r2SCAN+rVV10 gives monoclinic Pt6Ta5Ti (#10) (at 12 gigapascals) a calculated bandgap of 0.00 eV.
MS2 gives β-SrSi2 (#141) (uniaxial ε_[001] = +2.4%, ε_⊥ = 0) a calculated bandgap of 0.00 eV. Experiment gives unstrained SrSi2 (SrSi2 type, P4332) a band gap of 0.04 eV (thermal gap from carrier density at 180-300 K, Hall carrier density).
DFT-LDA gives monoclinic Ni3Mg4 (#12) (biaxially strained by -3% in the (001) plane) a calculated bandgap of 0.00 eV.
r2SCAN meta-GGA predicts that orthorhombic SbNbO4 (#52) has a calculated bandgap of 2.82 eV. Measurements on SbNbO4 (Pna21) find a band gap of 3.1 eV (powder).
HSE06@PBE predicts that rhombohedral Ga4Cl7 (#166) (at 4 gigapascals) has a calculated bandgap of 3.81 eV.
HSE06@PBE predicts that clinopyroxene MgGeO3 (#15) has a calculated bandgap of 4.31 eV. As measured, MgGeO3 (Pbca) has an optical gap of 5.68 eV (polycrystal, 295 K, diffuse reflectance).
DFT (PBE) gives tetragonal Zn2TeSe (#115) (+1% equibiaxial strain in (100), other strain components zero) a calculated bandgap of 0.76 eV. Experimentally, unstrained ZnSe0.5Te0.5 (alloy, F-43m) has a band gap of 2.3 eV.
DFT (PBE) predicts that monoclinic Al4Cu3LiO8 (#5) (biaxially strained by -1.5% in the (010) plane) has a calculated bandgap of 1.23 eV.
r2SCAN meta-GGA gives CsCl-type YIn (same cell size and shape as MgY) a calculated bandgap of 0.00 eV.
vdW-DF predicts that Sr2TiSnO6 (I4/m) (at 2.5 GPa) has a calculated bandgap of 3.15 eV.
DFT (PBEsol) gives cubic Co3Ta (#221) (same cell size and shape as FeCo3) a calculated bandgap of 0.00 eV.
DFT (PBEsol) gives trigonal Si3Ge2Sn (#156) a calculated bandgap of 0.00 eV.
optB88-vdW gives monoclinic Sb3Ga3P2As4 (#8) a calculated bandgap of 0.00 eV.
DFT (PBE) gives hexagonal MoPd6Si6 (#191) a calculated bandgap of 0.00 eV.
WC predicts that orthorhombic Cu4SSe (#38) has a calculated bandgap of 0.00 eV.
GLLB-SC predicts that trigonal PbAs2O6 (#162) (at 5 gigapascals) has a calculated bandgap of 3.58 eV.
rev-vdW-DF2 gives trigonal PtSn3Se8 (#164) (biaxially strained by +1.6% in the (0001) plane) a calculated bandgap of 0.00 eV.
HSE06 hybrid DFT predicts that Mo3CrN4 (C2/m) has a calculated bandgap of 0.00 eV.
DFT (PBEsol) gives monoclinic ScLaBr4Cl2 (#6) (remark: doubtful: it relaxed to a cell whose proportions differ from the given one's by over 8%) a calculated bandgap of 2.30 eV.
DFT-LDA gives ZrO2 (P42/nmc) (-4.5% biaxial strain in the (100) plane, other dimensions held) a calculated bandgap of 3.86 eV. Measurements on unstrained ZrO2 (tetragonal, P42/nmc) find a band gap of 5.8 eV.
DFT-LDA gives trigonal Zr2S3Se (#156) a calculated bandgap of 0.34 eV.
r2SCAN meta-GGA predicts that YRu2P2 (I4/mmm) has a calculated bandgap of 0.00 eV.
DFT-LDA predicts that TiAl3N4 (P-43m) (at 4 GPa) has a calculated bandgap of 0.00 eV.
DFT (PBE) gives cubic Li2O (#224) a calculated bandgap of 2.76 eV. In experiments on Li2O (Fm-3m), the band gap is 8.0 eV (single crystal).
PW91 predicts that a nanosheet of Al2NCl has a calculated bandgap of 2.52 eV.
HSE06@PBE predicts that a nanosheet of InBiTe3 has a calculated bandgap of 0.75 eV.
PBEsol+D3(BJ) predicts that AlB2As3 (P-3m1) has a calculated bandgap of 0.00 eV.
mBJ predicts that ScAlGa2O6 (Cm) has a calculated bandgap of 5.07 eV.
LAK predicts that rhombohedral Ge5Si3 (#160) (+0.75% axial strain in the [0001] direction) has a calculated bandgap of 1.02 eV.
GW (G₀W₀@PBE) predicts that monoclinic InAl5As6 (#8) has a calculated bandgap of 1.93 eV.
DFT (PBEsol) gives a sheet of ZrTe2 (+0.75% biaxial strain in its plane) a calculated bandgap of 0.00 eV.
DFT-LDA predicts that rhombohedral AuPd (#166) (biaxially strained by +3.6% in the (10-10) plane) has a calculated bandgap of 0.00 eV.